Simulation summary

Within LDA, MoRh3Zn2 intermetallic in P4/mmm is found to have a volume per atom of 13 A^3/atom. TiHf2S3Se3 in R3 was studied in r2SCAN+rVV10+SOC, where its theoretical smallest direct gap equals 0.856 eV. Within LDA, rubidium silver platinum fluoride (RbAgPtF6) in P312 is found to have a ΔHf of -1.8 eV atom⁻¹. Within HSE12s, calcium yttrium antimonide (CaYSb) in P4/nmm (using the CaScSb cell parameters) is found to have a density of states within about 0.2 eV of the Fermi energy of 0.287 states/eV per atom. Within HSE06, VPt3 intermetallic in Pm-3m (under uniaxial strain of +1% in the [111] direction) (remark: doubtful) is found to have a net magnetic moment μ of 0.3 μB/atom. In experiments on unstrained VPt3 (Cu3Au type, Pm-3m), the saturation moment per atom is 0.0253 μB (atomically ordered). Within PBEsol, titanium palladium platinum germanide (Ti4Pd3PtGe4) in P-43m is found to have a ΔHf of -0.7 eV atom⁻¹. Within r²SCAN, corundum-type indium(III) oxide (remark: without LO-TO splitting) is found to have a highest Γ-point phonon frequency of 611 cm⁻¹. Experiment gives it a highest zone-centre phonon of 590 cm⁻¹ (the highest Raman-active mode, of Eg symmetry, at room temperature, by Raman scattering, on a powder). Within HSE06, niobium tungsten titanium oxide (NbWTiO9) in P3m1 (using the NbWIrO9 cell parameters) (remark: doubtful) is found to have a theoretical VBM–CBM gap of 0.2 eV. Within PBEsol, Fr2ZnF4 in I4/mmm is found to have a volume per atom of 20 A^3/atom. AlSiS3 in P-31m (using the InSiS3 cell parameters) was studied in HSE06+D3, where its lowest zone-centre optic mode frequency (negative when imaginary) equals 130.8 cm⁻¹. Within SCAN, Pt (platinum) is found to have a density of states within about 0.2 eV of the Fermi energy of 1.610 states/eV per atom, a Fermi velocity averaged over the Fermi surface of 4.750 10⁵ m/s, an orientationally averaged unscreened plasma frequency of 9.318 eV and a product of resistivity and electron mean free path, averaged over directions of 3.463 10⁻¹⁶ Ω m². Experiment gives Pt (Fm-3m) a plasma energy of 5.15 eV (Drude fit by eye to infrared optical constants). potassium aluminum hydride (KAlH2) in Cmcm was studied in LAK, where its average electron effective mass equals 0.31 mₑ.